{"compound": "rocksalt lead(II) selenide", "space_group": "Fm3̄m", "system": "at 2 GPa", "method": "r²SCAN+rVV10", "volume [Å³ per atom]": 28.1, "experimental value": "PbSe (Fm-3m) at ambient pressure: volume = 28.71 Å³/atom (diffraction)"}
{"compound": "rhombohedral Li₂BiNbO₆", "space_group": "R3̄", "system": "-0.5% biaxial strain parallel to (0001)", "method": "DFT (PBE)", "volume [Å³ per atom]": 11.5}
{"compound": "orthorhombic Fe₂CoPt", "space_group": "Amm2", "system": "uniaxially strained by +3% along [001]", "method": "AM05", "computed band gap [eV]": 0.00}
{"compound": "orthorhombic Cr₃Si₄As₂", "space_group": "C222", "method": "DFT-LDA", "computed band gap [eV]": 0.00}
{"compound": "orthorhombic Ni₈Ge₃Si", "space_group": "Pmm2", "method": "DFT (PBEsol)", "formation energy [eV per atom]": -0.40}
{"compound": "trigonal Si₂CGe", "space_group": "P3m1", "system": "+1% biaxial strain parallel to (0001)", "method": "r2SCAN meta-GGA", "computed band gap [eV]": 0.00}
{"compound": "WSn3S3Se5", "space_group": "P3m1", "method": "r²SCAN+rVV10", "density of states within about 0.4 eV of the Fermi level [states/eV per atom]": 0.214}
{"compound": "monoclinic MoRuSe₂Te₂", "space_group": "P2/m", "system": "at 4 GPa", "method": "LAK", "density of states within about 0.2 eV of the Fermi level [states/eV per atom]": 0.349}